Calculated properties

InGa3Al2P6 in P-4m2, neutral Al-on-P antisite (site 1 of 3), 24-atom cell by PBEsol (remark: doubtful: the moment doesn't fit the electron count, so bands are partly filled on this k-mesh) -> net spin magnetic moment per cell 0.500 μ_B, largest local spin magnetic moment μ_spin 0.046 μ_B
matlockite-type BaFI, Te_I, 1 in every 8 substituted by PBEsol -> net spin magnetic moment per cell 1 μ_B, largest local spin magnetic moment μ_spin 0.331 μ_B
PdNiSi₂ in P2₁/m, #11, (010) facet, 5.1 Å thick film by LDA -> E_vac − E_F 4.80 eV
Mg₂TiSiO₆ in R3, #146, In_Ti, 1 in every 4 substituted by PBEsol -> unit cell dimension a 4.967 Å, unit-cell parameter c 13.55 Å, average distance from the impurity site to the 6 nearest atoms 2.130 Å, change in cell volume per atom 1.713 %
ordered Ga₀.₅In₀.₅Sb in P3m1, #156, (112̄0) facet, 4.5 Å thick film by PBE -> mean NN distance 2.691 Å, extent of the slab's atomic coordinates along the surface normal 3.057 Å, shortest interatomic contact 2.646 Å
β-GaAlO₃, (100) facet, 11.5 Å thick film by PBE0@PBE -> calculated direct gap E_g,dir 5.905 eV [observed: GaAlO3 (alloy, R-3c): band gap 6.45 eV (film, XPS energy-loss onset)]
Y₂Hf₂O₇ in C2/m, #12, V_Hf⁰, vs. pure elements, 33 atoms/cell by MACE-MPA-0+D3(BJ) (machine-learned potential) -> formation energy 16.04 eV
ZrTi₂N₃ in P3̄m1, #164, (101̄0) facet, 8.0 Å thick film by PBE -> surface energy per unit area 2.50 J m⁻²